Simulation summary

| Compound | Space group | System | Method | Remark | Result | measured |
|---|---|---|---|---|---|---|
| t-ZrO2 | - | -1% isotropic strain within the (110) plane | rigid-ion Morse (force field) | doubtful | cell volume per atom 11 Å³/atom | unstrained ZrO2 (P42/nmc): volume 11.16 Å³/atom (diffraction) |
| CdZrO2Br2 | P4mm | at 2 GPa | HSE06@PBE | - | computed minimum direct energy gap 2.905 eV | - |
| Hf2 N2 O1 | P-1, #2 | - | GGA-PBEsol | - | ΔEf -2.3 eV per atom | - |
| HfTiSiGeO8 | Imm2 | - | SevenNet-0 (machine-learned potential) | - | bulk modulus B0 221 GPa | - |
| Ge1 N2 Zn1 | P2_1/c, #14 | +2% strain along the [100] axis, no transverse cell relaxation | HSE06@PBE | - | computed VBM–CBM gap 2.7 eV | unstrained Ge1 N2 Zn1 (Pna21): band gap 3.42 eV (powder) |
| C2 Si1 Zr1 | P3m1, #156 | - | PET-MAD-S 1.6 (machine-learned potential) | - | lowest q = 0 optical phonon frequency ν_opt (minus sign if imaginary) 78.60 cm⁻¹ | - |
| In6Al2N7Sb | Cm | - | r²SCAN | doubtful: it includes the strain energy of another functional's geometry | ΔEf -0.2 eV per atom | - |
| Ge2Si5C5 | Cm | at 4.5 GPa | GGA-PBE | - | lattice parameter a 14.56 Å; cell parameter along the b axis 3.236 Å; unit-cell parameter c 6.607 Å; mass density 3.791 g/cc; average nearest-neighbour interatomic distance 1.875 Å; shortest Ge nearest-neighbour distance 2.011 Å | - |
| ordered AlAs0.75Sb0.25 | R3m, #160 | +1.2% isotropic strain within the (10-10) plane | GGA-PBEsol | - | cell volume per atom 25 Å³/atom | - |
| As3N5 | Imm2 | -1.2% biaxial strain in the (100) plane | r²SCAN | - | lattice parameter a 2.843 Å; cell parameter along the b axis 13.56 Å; unit-cell parameter c 4.609 Å; mass density 5.511 g/cc; average nearest-neighbour interatomic distance 1.808 Å; shortest As nearest-neighbour distance 1.749 Å | - |
| ordered CsCl0.6Br0.4 | Immm, #71 | - | GGA-PBEsol | - | cell volume per atom 43 Å³/atom | - |
| Cu1 Ga1 O6 Ti2 | R3, #146 | +0.8% uniaxial deformation along [1-100] | GGA-PBE | - | lattice parameter a 5.138 Å; unit-cell parameter c 13.87 Å; mass density 5.137 g/cc; average nearest-neighbour interatomic distance 1.917 Å; shortest Ga nearest-neighbour distance 1.965 Å; maximum first-shell bond length around gallium 2.126 Å | - |